At the DFT-PBEsol level, Al₄AsSb₃ (space group R3m, No. 160) (+1% biaxial strain in the (0001) plane) shows a mean electron mass of 0.10 electron masses. According to DFT-PBEsol, rock-salt BaS (space group Fm-3m, No. 225) (remark: without LO-TO splitting) has a top optical phonon of 145 cm⁻¹. Measurements on BaS (Fm-3m) find a highest zone-centre phonon of 150 cm⁻¹ (infrared reflection TO mode).